compound; space group; system; method; remark; result; experiment
In2N3Y; P-3m1, #164; -; r²SCAN; -; E_f -0.61 eV/atom; -
CaNa2O4Zr; P1, #1; -; r²SCAN; doubtful: it includes the strain energy of another functional's geometry; relative energy E_rel (reference: C2/m ordering) 9.834 meV/atom; -
2H-S2Sn; P-3m1, #164; +3% shear deformation between [11-20] and [1-100]; GW (G0W0 from PBE); -; calculated E_g (direct) 2.582 eV; unstrained S2Sn (P-3m1): smallest direct gap 2.88 eV (optical measurement)
ordered Si0.5Ge0.5; P3m1, #156; +1.2% isotropic strain within the (0001) plane; Tersoff (force field); -; "ΔE vs. the undeformed cell 3.752 meV/atom; direction-averaged in-plane stress σ_ip (positive for tension) 2.316 GPa"; -
Mg2S3SeZn2; P3m1, #156; -; GGA-PBEsol; -; V/N 21.6 A^3/atom; -
KLaO6Zr2; P4/mmm, #123; -; GGA-PBEsol; -; V/N 13.9 A^3/atom; -
K2SeBr6; Fm-3m; -; GLLB-SC; -; electron effective mass 0.40 m_e; -
GaAlP2; R3m; +2.4% biaxial strain in the (0001) plane; GGA-PBEsol; doubtful; average electronic part of the relative permittivity 9.714; -
GeO3Zn; C2/m, #12; -; MACE-MPA-0 (machine-learned potential); -; E_f -1.65 eV/atom; -
SSeZr; C2/m, #12; -; optB88-vdW; -; V/N 24.5 A^3/atom; -
MgTi; Pm-3m, #221; -; GGA-PBEsol; -; V/N 18.4 A^3/atom; -
ordered Sn0.5Ge2.5N4; Pm, #6; -; B3LYP; -; calculated E_g (direct) 3.428 eV; -